Fe2CoPt2Ni [P4mm]; HSE; calculated electronic band gap: 0.00 eV
YTiGe [P4/nmm]; GGA-PBEsol; calculated electronic band gap: 0.00 eV
NiTe, two-dimensional (2D) nanosheet, bilayer, 0° twist, Te atop Ni; HSE06+D3(BJ); calculated electronic band gap: 0.00 eV
Sr2CoGe [R3m]; optB88-vdW; calculated electronic band gap: 0.00 eV
PtGeSe [P2_13]; DFT-LDA; calculated electronic band gap: 0.55 eV
CdI2-type HfSe2; MGGAC; calculated electronic band gap: 1.01 eV [observed: band gap = 1.1 eV]
WNbSe2S2 [P-6m2], superlattice with 2/2 periodicity; DFT-LDA; calculated electronic band gap: 0.00 eV
3R-AgAlO2; HSE; calculated electronic band gap: 2.83 eV [observed: band gap = 3.2 eV (3-layer polytype, powder, diffuse reflectance)]